DFT results

formula	symmetry	system	experiment	theory	remark	average volume per atom [A^3/atom]
Mn8CN	Fm-3m	-	-	PBEsol	doubtful	10.1
HfIn3	Fmmm	-	-	r2SCAN+SOC	-	22.0
Ba3As2	P-3m1	-	-	r2SCAN0	-	38.1
In2GaAlSbAs2P	Cm	-	-	HSE06	-	26.4
Ba3SrNb2O9	P-3m1	+1.2% isotropic strain within the (0001) plane	unstrained Ba3SrNb2O9 (P63/mmc): volume 16.33 Å³/atom (diffraction)	PET-OMat-S+D3(BJ) (machine-learned potential)	-	16.1
VGaF6	R-3	+0.75% isotropic strain within the (0001) plane	-	TM	-	11.7
Rb3BiF6	R3	-	-	vdW-DF-cx	-	21.5
Mg6TiO8	Fm-3m	+1.5% uniaxial strain parallel to [001]	-	PBEsol	-	10.1
KScSeTe	R3m	-	-	PBEsol	-	28.1
ZrPtSi	Pnma	-	volume 16.17 Å³/atom (295 K, diffraction)	PBEsol	-	16.1
MoRu	Pm-3m	-	-	MACE-MPA-0 (machine-learned potential)	-	15.0
InAlPAs	R3m	+2% isotropic strain within the (0001) plane	-	PBEsol+D3(BJ)	-	24.1